{"formula": "ScGaN₂", "sg": "P-3m1, trigonal", "xc": "LDA", "theoretical energy band gap [eV]": 0.4}
{"formula": "beta-Lu₂Si₂O₇", "xc": "PBEsol", "theoretical energy band gap [eV]": 4.6, "experiment": "optical gap 7.15 eV (10 K, exciton peak in synchrotron VUV luminescence excitation)"}